Simulation summary

hexagonal NaBrF2 (P63/mmc, No. 194), Cl_Br center, 1/8 substitution | r²SCAN | a: 3.729 angstrom | lattice parameter c: 11.75 angstrom | mean distance between the dopant and its 2 nearest neighbours: 1.888 angstrom | change in cell volume per atom: -0.937 %
tetragonal BeSnSb2(110) surface (I-42d, No. 122), slab thickness = 10.7 Å | PBEsol | surface energy σ: 0.72 J/m²
orthorhombic ScPdIn2 (Cmcm, No. 63) | LDA | density of electronic states g(E) within roughly 0.2 eV on either side of the Fermi level: 0.450 states/eV per atom
monoclinic VSnS4 (P2/c, No. 13), S_Sn^0 center, 24-atom simulation cell | LDA | density of electronic states g(E) within roughly 0.4 eV on either side of the Fermi level: 0.524 states/eV per atom | spin polarisation in the vicinity of the Fermi level: 22.53 % | M_tot per cell: 2.31 μ_B | highest spin moment of any atom: 1.089 μ_B
cubic TaMnRuGa (F-43m, No. 216), V_Mn^0 center, 32-atom simulation cell | PBEsol+DMFT | maximum long-time d-shell magnetic moment in the paramagnetic phase: 2.523 μ_B | largest instantaneous d-shell moment m_inst: 2.927 μ_B
tetragonal YSc7N8 (P4/mmm, No. 123), O_N center (site 2 of 5), x_O = 12.5% | r²SCAN | a: 3.218 angstrom | lattice parameter c: 18.21 angstrom | mean distance between the dopant and its 6 nearest neighbours: 2.283 angstrom | change in cell volume per atom: -0.493 %
monoclinic Pt2SnSb3 (Pm, No. 6) | r²SCAN+rVV10+SOC | formation energy: -0.50 eV/atom
trigonal TlCdSbCl6(11-20) surface (P312, No. 149), slab thickness = 3.4 Å | TASK | ionisation energy: 6.97 eV
ScSeCl, Cl_Se^0 center in a sheet, 36-atom supercell, elemental reference states | r²SCAN | defect formation energy: -0.05 eV
monoclinic Ti2Ru3Ni2Al3 (C2/m, No. 12) | PBEsol | elastic-constant Debye temperature T_D: 457.6 K
Ca4Pt4SiGe3 (R3) | r²SCAN | density of electronic states g(E) within roughly 0.4 eV on either side of the Fermi level: 0.268 states/eV per atom | G_H: 15.39 GPa | Young's modulus (Voigt–Reuss–Hill average): 43.54 GPa | excess enthalpy over a mechanical mixture of P213 CaPtSi and P213 CaPtGe: -3.117 meV/atom | ν (Hill average): 0.414 | aggregate compressional wave velocity V_P: 3.764 km s⁻¹
triclinic MgTiO3(100) surface (P-1, No. 2), slab thickness = 15.1 Å | HSE06 | ionisation energy: 6.54 eV
tetragonal LaRhNiGa2 (P4/nmm, No. 129) | MACE-MPA-0 (machine-learned potential) | frequency of the lowest Γ-point optical mode (negative values denote imaginary frequencies): 54.66 cm^-1
Heusler TaCo2Al | rMS-RPBEl | density of electronic states g(E) within roughly 0.4 eV on either side of the Fermi level: 0.222 states/eV per atom | highest spin moment of any atom: 1.101 μ_B; vs experimental value: ordered moment 0.75 μB (for Co)
tetragonal Si7C(100) surface (I-42m, No. 121), slab thickness = 10.3 Å | HSE06 | CBM depth below vacuum: 4.49 eV
SrHI, Se_I center in a sheet, 1/8 substitution | LDA | M_tot per cell: 1 μ_B | highest spin moment of any atom: 0.642 μ_B
FePt5Zn4 (P4/mmm), (110) surface, 7.9 Å film | r²SCAN+rVV10 | total magnetic moment per atom: 0.37 Bohr magnetons per atom
CrAl3 (I4/mmm), Sb substituting for Cr, 1 in 8 | PBEsol | density of electronic states g(E) within roughly 0.4 eV on either side of the Fermi level: 0.437 states/eV per atom | spin polarisation in the vicinity of the Fermi level: 1.24 % | M_tot per cell: 2.233 μ_B | highest spin moment of any atom: 2.154 μ_B
Cr8Ru5 (R-3m), (10-11) surface, 11.8 Å film | r²SCAN | work function Φ: 4.44 eV
tetragonal K2WCl4Br2 (I4/m, No. 87), Mo_W center, 1/4 substitution | r²SCAN (remark: doubtful: the cells may be in different spin or electronic states, so their differences needn't come from the stated change) | density of electronic states g(E) within roughly 0.4 eV on either side of the Fermi level: 0.305 states/eV per atom
cubic KTlCl2(110) surface (Fm-3m, No. 225), slab thickness = 5.3 Å | r²SCAN | CBM depth below vacuum: 1.42 eV
trigonal WMo2S3Se3 (P3m1, No. 156), Ta_Mo center (next to 3 S and 3 Se), 1/8 substitution | LDA (remark: doubtful: it includes the strain energy of another functional's geometry) | substitution energy: -0.38 eV
monoclinic In3P2As(100) surface (C2, No. 5), slab thickness = 12.6 Å | PBEsol+D3 | ionisation energy: 4.98 eV
orthorhombic Cs2ZrO3 (Cmcm, No. 63), V_Cs^0 center, 36-atom simulation cell | HSE06 | calculated maximum gap around the Fermi energy: 5.245 eV | calculated occupied-unoccupied gap: 0.090 eV | M_tot per cell: 1 μ_B | highest spin moment of any atom: 0.188 μ_B
ScAgSe2 (P212121), (010) surface, 9.8 Å film | optPBE-vdW | surface energy σ: 0.57 J/m²
rhombohedral Ba2PbB6O12 (R-3, No. 148), Pb_Ba^0 center, 42-atom supercell, elemental reference states | r²SCAN+rVV10 | defect formation energy: 4.80 eV
tetragonal CrFePd2Pt4 (P4/mmm, No. 123) | PBEsol+DMFT | maximum long-time d-shell magnetic moment in the paramagnetic phase: 3.745 μ_B | largest instantaneous d-shell moment m_inst: 3.941 μ_B
rhombohedral Hf2TiVN4 (R-3m, No. 166) | PBEsol | second-order elastic constant C33: 479.0 GPa | second-order elastic constant C44: 212.5 GPa | ν (Hill average): 0.246 | aggregate compressional wave velocity V_P: 7.046 km s⁻¹ | aggregate shear-wave velocity V_S: 4.088 km s⁻¹ | elastic-constant Debye temperature T_D: 622.9 K
orthorhombic Ba2ScPd4Sb3 (C222, No. 21), La_Ba center, 1/6 substitution | HSE06 | density of electronic states g(E) within roughly 0.4 eV on either side of the Fermi level: 0.419 states/eV per atom
tetragonal VFe2NiPt2 (I4mm, No. 107) | SevenNet-0 (machine-learned potential) | highest phonon frequency at q = 0 for the cell used in the calculation: 236.2 cm^-1 | excess enthalpy over a mechanical mixture of P4/mmm VFe2Pt3 and P4/mmm VFe2Ni3: 31.36 meV/atom
orthorhombic Nb2WReSe8 (Pmm2, No. 25), Ta_Re center, 1/4 substitution | HSE06+D3(BJ) | density of electronic states g(E) within roughly 0.4 eV on either side of the Fermi level: 0.169 states/eV per atom | highest spin moment of any atom: 0.549 μ_B
MnGaAlO4 (Cmcm), neutral Al-on-Ga antisite, 28-atom cell | TM (remark: not the ground state) | M_tot per cell: 20 μ_B | highest spin moment of any atom: 4.515 μ_B